First-principles data

| Compound | Symmetry | Theory | Remark | Result | measured |
|---|---|---|---|---|---|
| monoclinic AgCNO | P2₁/m | LDA | without LO-TO splitting | highest Γ-point phonon frequency 2278 cm^-1 | highest zone-centre phonon 2152 cm⁻¹ (powder, FT-IR absorption) |
| trigonal BeS₄Se₂Zn₅ | P3m1 | PBEsol | - | static dielectric constant κ 9.0 | - |